Computed values

| formula | symmetry | case | method | remark | volume [Å³ per atom] | experiment |
|---|---|---|---|---|---|---|
| manganese telluride | P6$_{3}$/mmc, no. 194 | - | DFT-PBEsol | not the ground state | 21.1 | MnTe (Fm-3m): volume = 26.73 Å³/atom (diffraction) |
| Ag1 Au1 Sn8 | C222, no. 21 | - | DFT-PBE | - | 26.9 | - |
| beta-indium monoselenide | P6$_{3}$/mmc, no. 194 | - | DFT (LDA) | - | 28.4 | - |
| AlZn | Pmma | - | CHGNet 0.3.0 (machine-learned potential) | - | 15.8 | - |
| Al1 Bi1 O6 Sc2 | R3, no. 146 | - | WC | - | 11.9 | - |
| Sn1 Te4 Zr1 | P$\bar{3}$m1, no. 164 | - | DFT (LDA) | - | 28.8 | - |
| Co1 Fe1 Mn2 | P4/mmm, no. 123 | +2% axial strain in the [001] direction | MACE-MPA-0 (machine-learned potential) | - | 11.8 | - |
| Nb1 Pt1 S4 | P2/m, no. 10 | - | PBE+D3(BJ) | - | 18.8 | - |
| Al1 S4 Ta1 | Cmmm, no. 65 | +1% axial strain in the [100] direction | DFT-PBEsol | - | 19.5 | - |
| S1 Te1 Zn2 | P3m1, no. 156 | P = 1.5 GPa | DFT-PBE | - | 24.1 | - |
| C2 Ge1 Si1 | P3m1, no. 156 | under biaxial strain of +2.4% in the (11$\bar{2}$0) plane | DFT-PBEsol | - | 11.6 | - |
| Bi1 Br4 Li1 | C2/m, no. 12 | - | MACE-MPA-0+D3(BJ) (machine-learned potential) | - | 29.9 | - |
| Li1 Na1 O4 Ta2 | P$\bar{3}$m1, no. 164 | under biaxial strain of +0.8% in the (0001) plane | DFT-PBEsol | - | 10.3 | - |
| Sr2ZrNbO6 | P4/mmm | started as P4/mmm | AM05 | - | 13.6 | - |
| Cd1 S1 Se1 Zn1 | Cm, no. 8 | under biaxial strain of -3% in the (010) plane | DFT-PBE | - | 24.1 | - |
| As1 In2 Li4 Sb1 | P4/mmm, no. 123 | - | revPBE | - | 20.5 | - |
| InGaAs2 | P3m1 | +1.5% biaxial strain in the (11-20) plane | DFT (LDA) | - | 25.2 | - |
| Ge1 Ni8 Si7 | Pm, no. 6 | under biaxial strain of -1.5% in the (100) plane | DFT-r2SCAN | - | 11.9 | - |
| Hg1 Pb2 Sn1 | Cm, no. 8 | P = 1.5 GPa | PET-OMat-S (machine-learned potential) | doubtful | 28.6 | - |
| Ga1 Na1 O1 S1 | P3m1, no. 156 | - | SevenNet-l3i5 (machine-learned potential) | - | 17.8 | - |
| O4 Si1 Sn1 | Pmma, no. 51 | - | DFT-PBEsol | - | 22.7 | - |
| Se1 Te1 W1 | P$\bar{3}$m1, no. 164 | - | rVV10 | - | 23.9 | - |
| HfSiSe | P4/nmm | -2% biaxial strain in the (001) plane | DFT-PBEsol | - | 17.2 | unstrained HfSiSe (P4/nmm): volume = 18.27 Å³/atom (diffraction) |
| zinc-blende SiGe | - | -2% axial strain in the [111] direction | optB86b-vdW | - | 21.3 | - |